Computed values

Crystal  Symmetry  Theory  Magnetization M [Bohr magnetons per atom]  measured
Hg2OI  C2/m  r²SCAN+D4  0.00  -
RhFeMnSi  F4̄3m  r²SCAN  0.00  -
Mn4Rh5As  P4/m  r²SCAN  1.85  -
PtMnGe  Pnma  r²SCAN  0.00  PtMnGe (P-62c): saturation moment per atom = 1.1 μB (powder, 1.8 K, SQUID magnetometry)